* AgNaClBr [#160]: GGA-PBEsol cell volume per atom 23 Å³ per atom
* KNbO3 [Pm-3m]: PET-MAD-S 1.6+D3(BJ) (machine-learned potential) cell volume per atom 13 Å³ per atom [observed: KNbO3 (P4mm): volume 12.98 Å³/atom (diffraction)]
* AlCo₃YSi [#187]: GGA-PBE cell volume per atom 14 Å³ per atom
* TiHfPbMgO₆ [#216]: AM05 cell volume per atom 13 Å³ per atom